| compound | space group | system | method | remark | result | lab value |
|---|---|---|---|---|---|---|
| orthorhombic HfGeO4 | Cmmm, #65 | - | PBE | - | unit-cell edge length a 6.580 Å; b-axis lattice constant 6.716 Å; c 3.077 Å | - |
| orthorhombic InGaP2 | Pmn21, #31 | (100) slab, 8.0 Å thick film | PBEsol | - | E_vac − E_VBM 5.3 eV | - |
| tetragonal TiCrN2 | P4/mmm, #123 | (110) slab, 8.4 Å thick film | PBE | - | surface formation energy 1.1 J/m2 | - |
| monoclinic SnGe4C | Cm, #8 | - | AM05 | - | formation energy per atom 0.5 eV per atom | - |
| hexagonal NbSe2 | P63/mmc, #194 | sheet, number of layers: 2 | rev-vdW-DF2 | doubtful | WF 5.7 eV | - |
| rhombohedral Cd4SSeTe2 | R3m, #160 | - | r2SCAN | - | unit-cell edge length a 4.443 Å; c 43.57 Å | - |
| Cd6S5Se | P3m1 | Ag substituting for Cd (site 3 of 6), 16.7% Ag | revPBE | doubtful | total magnetic moment per cell 0.027 μB; maximum site-projected spin moment 0.010 μB | - |
| rhombohedral CdCl2 | R-3m, #166 | - | LDA (VWN) | - | calculated min. direct gap 3.330 eV | band gap 6.4 eV (single crystal, near-normal-incidence reflectance) |
| NaI | - | (110) film, about 11 Å thick, with Ag for the outermost Na | PBEsol+D3(BJ) | - | calculated energy gap 1.9 eV | - |
| In3GaP4 | P1 | - | PBEsol | - | calculated max. energy gap near EF 0.654 eV; calculated gap between the highest occupied and lowest unoccupied levels 0.654 eV | In0.75Ga0.25P (P63mc): band gap 1.6 eV (nanostructure, 10 K, photoluminescence assigned to band-to-band emission) |
| wurtzite HgTe | P63mc, #186 | (11-20) slab, 9.2 Å thick film | HSE06 | - | calculated min. direct gap 1.474 eV | bulk HgTe (F-43m): band gap 0.0 eV (300 K) |
| hexagonal Ta2WN3 | P-62m, #189 | (10-10) slab, 13.4 Å thick film | PBE | doubtful: it includes the strain energy of another functional's geometry | surface formation energy 2.4 J/m2 | - |